Simulation summary

1. cubic perovskite PbSnO3 (space group Pm-3m), at 5 GPa: GW (G0W0@PBE) calculated energy gap 3.06 eV [experiment: PbSnO3 (Fd-3m) at ambient pressure: band gap = 2.8 eV (powder, UV-vis diffuse reflectance)]
2. HfZr3O8 (space group Pmm2), +1% biaxial strain in the (001) plane: PBE calculated energy gap 3.92 eV
3. WReSe₄, free-standing 2D crystal: PBE calculated energy gap 0.00 eV
4. zinc-blende BP (space group F-43m), +1.6% biaxial strain in the (001) plane: PBE0@PBE calculated energy gap 2.30 eV [experiment: unstrained BP (F-43m): band gap = 2.0 eV (298 K)]
5. LaTaN2O (space group Fmmm), -2% uniaxial strain along [010]: HSE06@PBE calculated energy gap 1.94 eV [experiment: unstrained LaTaN2O (monoclinic perovskite, C2/m): band gap = 1.95 eV (powder, UV-vis diffuse reflectance)]
6. Ge₂InSbTe₅ (space group No. 164), P-3m1 order with 0% unlike pairs: PBEsol calculated energy gap 0.00 eV
7. β-Ag₂Te, -1.5% biaxial strain in the (001) plane: PBEsol calculated energy gap 0.00 eV [experiment: unstrained Ag2Te (P21/c): band gap = 0.06 eV]
8. LuTaO₄ (space group No. 115): GW (G0W0@PBE) (remark: doubtful) calculated energy gap 2.24 eV
9. BaSrTi2O6 (space group Fm-3m): LDA calculated energy gap 1.70 eV [experiment: Ba0.5Sr0.5TiO3 (alloy, Pm-3m): optical gap = 3.2 eV (film, spin-coated at 8000 rpm on Si(100), annealed 850 C, reflectance Tauc plot)]
10. gamma-In₂S₃, -2% biaxial strain in the (0001) plane: GLLB-SC calculated energy gap 1.45 eV [experiment: In2S3 (γ, P-3m1): optical gap = 1.88 eV (300 K, As-doped, absorption)]
11. NbTi₃O₈ (space group No. 12), -2.4% biaxial strain in the (100) plane: GFN1-xTB (tight binding) calculated energy gap 0.00 eV
12. ScBiAl2O6 (space group R3): PBE calculated energy gap 3.00 eV
13. Pb₂SnTiO₆ (space group No. 123): PBE0 calculated energy gap 3.77 eV
14. Sn₃SeO₆ (space group No. 2), +0.8% biaxial strain in the (001) plane: LDA calculated energy gap 1.56 eV
15. LiI (space group No. 186): GW (G0W0@PBEsol) calculated energy gap 6.48 eV [experiment: LiI (P63mc): optical gap = 6.12 eV (film, exciton spectrum)]
16. Al₂O₃ (space group No. 12), at 7.5 GPa: PBE+D3(BJ) calculated energy gap 4.99 eV [experiment: Al2O3 (θ, C2/m) at ambient pressure: band gap = 7.4 eV]